DFT results

According to r2SCAN, tetragonal Al3AgZr12 (P4/mmm) has a volume of 21.0 Å³ per atom.
At the r2SCAN level, orthorhombic LaRbF4 (Pnma) shows a volume of 16.8 Å³ per atom. Measurements on it find a volume of 16.84 Å³/atom (295 K, diffraction).
According to rev-vdW-DF2, gudmundite (FeSbS) has a volume of 16.5 Å³ per atom. In the lab, FeSbS (P21/c) shows a volume of 16.63 Å³/atom (diffraction).
According to r2SCAN+rVV10, tetragonal ZnFe2 (I4/mmm) has a volume of 12.2 Å³ per atom.
At the r2SCAN+rVV10 level, trigonal ZnMgCaAs2 (P3m1) shows a volume of 21.7 Å³ per atom.
At the r2SCAN+U level, 2H-AgCoO2 (P63/mmc) shows a volume of 10.9 Å³ per atom.
At the r2SCAN+U level, Ga2VO4 (P4122) shows a volume of 10.4 Å³ per atom.
At the r2SCAN level, monoclinic IrK4O4 (C2/m) shows a volume of 18.9 Å³ per atom.
According to r2SCAN, orthorhombic Cu3SI2 (Imm2) has a volume of 23.6 Å³ per atom.
At the r2SCAN+rVV10 level, spinel ZnIn2O4 (Fd-3m) shows a volume of 12.6 Å³ per atom.
According to r2SCAN, tetragonal Al4Au4Ba (I4/m) has a volume of 21.1 Å³ per atom.
According to r2SCAN+rVV10, hexagonal PtLi (P-6m2) has a volume of 13.4 Å³ per atom. As measured, it has a volume of 13.62 Å³/atom (diffraction).
At the r2SCAN level, hexagonal Co13Pr3B2 (P6/mmm) shows a volume of 13.4 Å³ per atom.
According to r2SCAN+rVV10, rhombohedral GaGdCl (R-3m) has a volume of 24.3 Å³ per atom.
According to r2SCANh, tetragonal spinel manganese(II,III) oxide has a volume of 11.1 Å³ per atom. Experimentally, it has a volume of 11.21 Å³/atom (diffraction).
According to r2SCAN, Ca3Cu6Zn2 (Im-3m) has a volume of 17.4 Å³ per atom.